DFT results

LDA (VWN) predicts that BaMg2LaCu [P4/mmm] has a density of states within about 0.2 eV of the Fermi energy of 1.059 states/eV per atom. PET-MAD-S 1.6 (machine-learned potential) gives ZrCdMg2 [P4/mmm] a modulus of rigidity (Hill average) of 23.85 GPa, an E_VRH of 63.30 GPa, a single-crystal elastic constant C11 of 74.02 GPa, a single-crystal elastic constant C12 of 65.92 GPa, a single-crystal elastic constant C13 of 48.80 GPa and a single-crystal elastic constant C33 of 76.43 GPa. r2SCAN+D3(BJ)+SOC predicts that C10H6Te2 [P-1] has an electron band mass of 1.89 m₀. WC predicts that the mercury lead telluride HgPbTe₂ [P6₃mc, No. 186] has an E_form of -0.1 eV/atom. rev-vdW-DF2 gives Cl4 Hf2 S1 Te3 [Cm, No. 8] a calculated lowest direct band-gap energy E_dir of 0.581 eV. PBE+U predicts that EuHgSnSe4 [Ama2] has a largest single-site spin moment (m_max) of 6.740 Bohr magnetons. r2SCAN+D3(BJ) predicts that Cl2 O2 Se1 [Fdd2, No. 43] (at 2 GPa) has a calculated energy band gap of 2.7 eV. GGA-PBEsol predicts that Al2 As3 In3 Sb2 [Imm2, No. 44] (+2% biaxial strain in the (010) plane) has a V/N of 29 Å³ per atom. optB86b-vdW predicts that the zirconium titanium selenide ZrTi₄Se₁₀ [P3̄m1, No. 164] (at 2 GPa) has a calculated energy band gap of 0.0 eV. optB88-vdW predicts that Al6 As1 N5 [R3, No. 146] (remark: doubtful: it includes the strain energy of another functional's geometry) has an E_form of -1.3 eV/atom. r²SCAN predicts that Ge1 Si3 Ti4 [P2/m, No. 10] has a density of states within about 0.2 eV of the Fermi energy of 0.499 states/eV per atom. r²SCAN gives AgPd5AlGa [I4mm] (on the lattice of MgPd5AlGa) a mean distance to the closest neighbouring atom of 2.636 Å and an average nearest-neighbor distance at the 12-coordinate Ag site of 2.860 Å. MGGAC gives the scandium nickel oxide Sc₂Ni₂O₇ [Fd3̄m, No. 227] an electron band mass of 0.85 m₀. r²SCAN predicts that HfZrO4 [I41/a] (-1% biaxial strain in the (001) plane) has a strain-induced change in total energy of 4.599 meV/atom and a mean in-plane stress σ∥ (positive = tensile) of -6.244 GPa. r²SCAN predicts that intermetallic HfMnRhFe [F4̄3m, No. 216] has a density ρ of 10.98 g/cc, a mean distance to the closest neighbouring atom of 2.681 Å, a lattice constant a of 6.191 Å and an average nearest-neighbor distance at the 8-coordinate Fe site of 2.681 Å. r²SCAN predicts that intermetallic Ta₄Rh [I4/m, No. 87] (+3% biaxial strain in the (001) plane) has a lattice constant a of 7.398 Å, a c-axis lattice parameter of 3.204 Å, a density ρ of 15.65 g/cc, a mean distance to the closest neighbouring atom of 2.817 Å, a minimum first-shell coordination distance d_min of Ta of 2.817 Å and a maximum distance from Ta to its first-shell neighbors of 2.855 Å. SOGGA11 gives β-moly disilicide (+1.5% uniaxial strain along [0001]) a strain-induced change in total energy of 2.696 meV/atom and a stress along the uniaxial loading direction (positive for tension) of 4.213 GPa. PBE0 gives As3 Ga1 In3 P1 [P3m1, No. 156] (+0.75% biaxial strain in the (0001) plane) a calculated lowest direct band-gap energy E_dir of 1.137 eV. HSEsol gives Al1 C2 Ge1 W4 [P6̄m2, No. 187] a V/N of 13 Å³ per atom. GGA-PBEsol predicts that O4 Si1 Sn1 [P312, No. 149] (P312 order with 88% unlike pairs) has an E_form of -2.1 eV/atom. r²SCAN predicts that the strontium lead selenide SrPb₅Se₆ [C2/m, No. 12] has a calculated energy band gap of 1.2 eV. HSE06+D3(BJ) predicts that C₇H₅IO₂ [P2₁, No. 4] (at 1.5 GPa) has a lowest zone-center optical phonon frequency (negative if imaginary) of 33.15 cm^-1. rev-vdW-DF2 gives Ga2 In1 Se2 Te1 [P3m1, No. 156] a V/N of 28 Å³ per atom. PET-OMAD-S+D3(BJ) (machine-learned potential) gives CH₇N₇O₄ [Pc, No. 7] (at 1 GPa) a V/N of 8 Å³ per atom. Measurements on CH7N7O4 (Pc) at ambient pressure find a volume of 9.59 Å³/atom (293 K, diffraction).